First-principles data

formula & symmetry & case & method & remark & result & observed \\
\hline
Li2Ni5Si & Pbam & - & r2SCAN meta-GGA & the magnetic order is undecided & net spin moment 0.00 μB/atom & - \\
Tb3Ga8 & C2/m & (114) surface plane & r2SCAN meta-GGA & - & γ_surf 0.91 J m-2 & - \\
Tl2CdSnTe4 & I-42m & - & r2SCAN meta-GGA & - & computed band gap Eg 0.76 eV & - \\
half-Heusler TiNiSb & - & (100) surface plane & r2SCAN+rVV10 & - & work function Φ 4.08 eV & - \\
MnIr2 & Immm & (101) surface plane & r2SCAN meta-GGA & - & work function Φ 4.99 eV & - \\
spinel ZnGa2O4 & Fd-3m & - & r2SCAN meta-GGA & - & bulk elastic modulus 197 GPa & bulk modulus 233 GPa (spinel) \\
Hf4GaC2 & Cmcm & (001) surface plane & r2SCAN meta-GGA & - & γ_surf 2.17 J m-2 & - \\
SrZn2N2 & P-3m1 & - & derived from AMSET without the carriers' screening of phonons (r2SCAN's bands fitted to HSE06's, with spin-orbit coupling), and from the phonons' Boltzmann equation (r2SCAN) & - & ZT_max (n-type, T = 900 K, κph scaled from 300 K) 0.119 & - \\
YNi4P2 & P42/mnm & - & r2SCAN meta-GGA & - & ΔHf -0.86 eV per atom & - \\
ZnMnTeO6 & P42nm & - & r2SCAN+U & - & modulus of rigidity 100 GPa; modulus of elasticity in tension 257 GPa & - \\
Pb2TeSe & R-3m & - & HSE06 hybrid DFT & - & computed min. direct gap 0.94 eV; computed energy gap including spin-orbit interaction 0.20 eV & PbSe0.5Te0.5 (alloy, Fm-3m): band gap 0.3 eV (300 K, optical gap) \\
CuCrF6 & R-3 & - & HSE06 hybrid DFT & - & computed min. direct gap 1.46 eV & - \\
Fe13Zn3 & Amm2 & (011) surface & r2SCAN meta-GGA & - & γ_surf 1.86 J m-2 & - \\
In2Te2S & Cc & wavelength: 405, thickness: 500, diameter: 20, bias: 1.2, gap: HSE06, bands: semilocal & a photodiode's simulation (drift-diffusion, with HSE06's gap and AMSET on r2SCAN's bands) & - & photodiode 3 dB bandwidth 30.51 GHz; QE at 405 nm 100 %; bandwidth × quantum efficiency 30.51 GHz; saturation photocurrent per unit area 4391.9 A/cm² & - \\
La2Rh6B & Fm-3m & (110) surface plane & r2SCAN meta-GGA & - & work function Φ 3.65 eV & - \\
Ta2O3(TeO3)2 & P21/c & - & HSE06 hybrid DFT & - & computed min. direct gap 4.77 eV & - \\